formula, space group, system, functional, remark, result, experiment
Ga5AlP6, "P1, #1", "neutral interstitial Cu atom (Cu_i), 24-atom supercell, elemental reference states", rSCAN, doubtful: it includes the strain energy of another functional's geometry, formation energy 2.1 eV, -
(001)-oriented Fe2GeSi surface, "P21, #4", 9.2 Å thick film, PBE, -, mean distance to the nearest neighbour 2.332 Å; distance between the film's outermost nuclei 8.728 Å; shortest distance between two atoms 2.269 Å, -
Mg3ZnCdO5, P2/m, -, SevenNet-0 (machine-learned potential), -, shear modulus (Hill average) 60.76 GPa; Young's modulus (Hill average) 160.8 GPa; highest zone-centre vibration of the computed cell 580.9 cm⁻¹; energy of mixing from Mg3Zn2O5 and Mg3Cd2O5 in the R-3m structure 21.19 meV/atom, -
CoNiSi2, "Pmc21, #26", -, PBE, doubtful: it includes the strain energy of another functional's geometry, formation energy -0.5 eV per atom, -
(11-20)-oriented Ga2AlP2As surface, "P3m1, #156", 7.9 Å thick film, PBE, -, mean distance to the nearest neighbour 2.374 Å; distance between the film's outermost nuclei 6.660 Å; shortest distance between two atoms 2.338 Å, -
Ti4Ta2NbMoC8, "Pm, #6", -, r2SCAN, -, volume 11 Å³ per atom, -
(10-10)-oriented wurtzite aluminum nitride surface, -, 8.1 Å thick film, LDA, -, surface energy 2.5 J/m², -
Co3NiSi4, "R3, #146", "Ni-site Mn (Mn_Ni), 1 in every 4 substituted", PBE, -, substitution energy -0.2 eV, -
In6Te2Se3S, "Cm, #8", -, r2SCAN, -, calculated band gap 0.9 eV, -
Si3C, "R3m, #160", -, PBE, -, formation energy 0.3 eV per atom, -
FeNiCl4, "C2/m, #12", "ultrathin sheet, 1L nanosheet", rev-vdW-DF2, -, cleavage energy 0.2 J/m², -
In8Se4Te3S, -, sheet, PBE, doubtful, electron affinity 4.3 eV, -
NbMoS4, Cm, -, PBE+D3(BJ), -, mean spacing of the layers 5.834 Å, -
Zn2SeTe, P3m1, "(11-20) surface, 6.3 Å film", HSE06@PBE, -, calculated band gap 2.8 eV, "bulk ZnSe0.5Te0.5 (alloy, F-43m): band gap 2.12 eV"
VFe2Co, P4/mmm, "(110) surface, 8.1 Å film", PW91, doubtful, calculated band gap 0.0 eV, -
(11-20)-oriented NbAl surface, "P-6m2, #187", 10.3 Å thick film, PBE, -, mean distance to the nearest neighbour 2.773 Å; distance between the film's outermost nuclei 8.489 Å; shortest distance between two atoms 2.702 Å, -
(100)-oriented PVO4 surface, "I-4, #82", 10.5 Å thick film, PBE, -, largest spin moment on one atom 1.399 μB, -
(101)-oriented Ta2Co surface, "I4/mcm, #140", 9.7 Å thick film, LDA, doubtful: it includes the strain energy of another functional's geometry, surface energy 3.2 J/m², -
β-brass (CuZn), Pm-3m, -, PBE, -, volume 13 Å³ per atom, volume 12.77 Å³/atom (diffraction)
rock-salt TiN, Fm-3m, -, vdW-DF, -, density of states within about 0.2 eV of the Fermi level 0.417 states/eV per atom; mean Fermi velocity 7.059 10⁵ m/s, -
Ga2SeS, "P3m1, #156", "ultrathin sheet, layer count 2", LDA, doubtful, electron affinity 4.4 eV, -
(010)-oriented IrPtSi2 surface, "Pmc21, #26", 12.0 Å thick film, LDA, doubtful, density of states within about 0.2 eV of the Fermi level 0.199 states/eV per atom, -
ruthenium dioxide, "P42/mnm, #136", "Ru-site Ir (Ir_Ru), 1 in every 8 substituted", r2SCAN, doubtful: it includes the strain energy of another functional's geometry, substitution energy 0.7 eV, -
(11-20)-oriented ilmenite-type zinc metagermanate surface, -, 5.0 Å thick film, vdW-DF, doubtful: it includes the strain energy of another functional's geometry, surface energy 1.0 J/m², -